DFT results

Q: What does rVV10 give for Al2GaIn2N6Sc in Cm?
A: The directionally averaged hole effective mass (harmonic mean) is 0.578 m₀.

Q: What does r2SCAN give for ordered K2Na2OI1.5Cl0.5 in Amm2 (remark: doubtful)?
A: The directionally averaged hole effective mass (harmonic mean) is 1.709 m₀.

Task: estimate the PBE+U result for Pb2TiSnO6 in Fm-3m (remark: doubtful).
Answer: directionally averaged hole effective mass (harmonic mean) 1.534 m₀

Q: What does PBEsol give for AlBaNbO6Sr in I4/mmm (remark: doubtful)?
A: The directionally averaged hole effective mass (harmonic mean) is 1.407 m₀.

Task: estimate the revPBE+D3(BJ)+SOC result for ordered In0.5Ga0.5S0.5Se0.5 in R3m.
Answer: directionally averaged hole effective mass (harmonic mean) 0.248 m₀

Q: What does r2SCAN give for ordered Ba0.5Sr0.25Ca0.25ZrO3 in I4/mmm (remark: doubtful)?
A: The directionally averaged hole effective mass (harmonic mean) is 1.293 m₀.

Task: estimate the PBE result for CdMg10O12Zn in P-1 (remark: doubtful).
Answer: directionally averaged hole effective mass (harmonic mean) 2.445 m₀

Q: What does PBEsol give for ordered Sc1.5In1.5YN4 in Pm (remark: doubtful)?
A: The directionally averaged hole effective mass (harmonic mean) is 0.526 m₀.

Task: estimate the r2SCAN+rVV10 result for MgCdSTe in Pmm2 (remark: doubtful).
Answer: directionally averaged hole effective mass (harmonic mean) 0.412 m₀

Q: What does non-SCC DFTB+LJ (tight binding) give for rhombohedral molybdenum disulphide?
A: The directionally averaged hole effective mass (harmonic mean) is 0.650 m₀.
In the lab, MoS2 (2H, P63/mmc) shows a hole mass of 0.8 m_e (in the basal plane, 20 K, ARPES).

Q: What does PBE+D3(BJ) give for an isolated sheet of SSeSn in P3m1 (3L)?
A: The directionally averaged hole effective mass (harmonic mean) is 0.361 m₀.

Task: estimate the r2SCAN+D3(BJ)-ATM result for ClF7I3Sb in P1 (remark: doubtful).
Answer: directionally averaged hole effective mass (harmonic mean) 3.939 m₀

Task: estimate the PBE result for Cs12O2Br5Cl3 in R32 (remark: doubtful).
Answer: directionally averaged hole effective mass (harmonic mean) 5.982 m₀

Task: estimate the LDA result for SnPtS4 in P2/m.
Answer: directionally averaged hole effective mass (harmonic mean) 0.458 m₀

Q: What does PBEsol give for ordered Ge1.5Sn0.5SiN4 in C2 (remark: doubtful)?
A: The directionally averaged hole effective mass (harmonic mean) is 1.347 m₀.

Q: What does RPBE give for ordered Mo0.25W0.75O3 in Im-3m (remark: doubtful)?
A: The directionally averaged hole effective mass (harmonic mean) is 1.954 m₀.

Task: estimate the rev-vdW-DF2 result for KSbSe2 in P2/c.
Answer: directionally averaged hole effective mass (harmonic mean) 1.350 m₀

Task: estimate the r2SCAN+D4 result for an isolated sheet of gallium(II) selenide.
Answer: directionally averaged hole effective mass (harmonic mean) 3.173 m₀

Task: estimate the LDA result for ordered Cd0.2Zn0.8Te0.5S0.1Se0.4 in Pm.
Answer: directionally averaged hole effective mass (harmonic mean) 0.220 m₀ and CdZn4S3Se2–CdZn4Te3Se2 mixing energy (Cm endmembers as reference) -0.618 meV/atom

Q: What does PBE+U give for ordered Cd0.5Zn1.5SO in Amm2?
A: The directionally averaged hole effective mass (harmonic mean) is 0.482 m₀.

Task: estimate the r2SCAN result for AlN4Sc2Y in Pmm2.
Answer: directionally averaged hole effective mass (harmonic mean) 0.351 m₀

Q: What does r2SCAN give for Sc2Zn2InGaO8 in Cm?
A: The directionally averaged hole effective mass (harmonic mean) is 1.969 m₀ and the ScZnInO4–ScZnGaO4 mixing energy (R3m endmembers as reference) is -4.818 meV/atom.

Q: What does TASK give for Mg4Se3Te in Cm (remark: doubtful)?
A: The directionally averaged hole effective mass (harmonic mean) is 0.741 m₀.

Q: What does optB88-vdW give for AlInO3 in R3c (remark: doubtful)?
A: The directionally averaged hole effective mass (harmonic mean) is 2.960 m₀.